Simulation summary

* YTe$_3$ [Cmcm]: optB86b-vdW a-axis lattice constant 4.319 Å, b 25.604 Å, unit-cell parameter c 4.327 Å
* Cs2Hg3I8 [Cm]: r2SCAN a-axis lattice constant 7.524 Å, b 22.348 Å, unit-cell parameter c 7.924 Å, unit-cell angle β 109.21 deg
* A15 Nb3Pb [Pm-3n]: revPBE a-axis lattice constant 5.394 Å [expt.: a = 5.333 Å (diffraction)]
* perovskite YTiO3 [Pnma]: HSEsol a-axis lattice constant 5.671 Å, b 7.511 Å, unit-cell parameter c 5.267 Å [expt.: a = 5.679 Å (293 K, diffraction, on the paper's own axes)]
* SrHI$_3$O$_9$ [P2$_1$/c]: rev-vdW-DF2 a-axis lattice constant 7.050 Å, b 15.953 Å, unit-cell parameter c 7.329 Å, unit-cell angle β 93.35 deg
* PbFCl-type SrClF: rVV10 a-axis lattice constant 4.137 Å, unit-cell parameter c 6.999 Å [expt.: a = 4.126, c = 6.958 Å (diffraction)]
* tetragonal SnO: vdW-DF-cx a-axis lattice constant 3.817 Å, unit-cell parameter c 4.725 Å [expt.: a = 3.849, c = 4.894 Å (296 K, diffraction)]
* cryolite-type YK$_3$F$_6$ [P2$_1$/c]: r2SCAN+D4 a-axis lattice constant 6.278 Å, b 6.554 Å, unit-cell parameter c 10.775 Å, unit-cell angle β 124.16 deg [expt.: a = 6.338, b = 6.543 Å (single crystal, single-crystal X-ray diffraction, on the paper's own axes)]
* 1T-HfTe$_2$: PBE0 a-axis lattice constant 4.002 Å, unit-cell parameter c 7.155 Å [expt.: a = 3.95, c = 6.69 Å (1T)]
* SrIn2O4 [Pnma]: optB86b-vdW a-axis lattice constant 9.864 Å, b 3.295 Å, unit-cell parameter c 11.552 Å [expt.: a = 9.809, b = 3.265, c = 11.449 Å (diffraction, on the paper's own axes)]
* CdEuGeS$_4$ [Ama2]: PBEsol a-axis lattice constant 10.039 Å, b 9.923 Å, unit-cell parameter c 6.397 Å
* rock-salt NaF [Fm$\bar{3}$m]: LDA a-axis lattice constant 4.502 Å [expt.: a = 4.58 Å (fcc, 0 K, extrapolated from room temperature to static limit, zero-point motion removed)]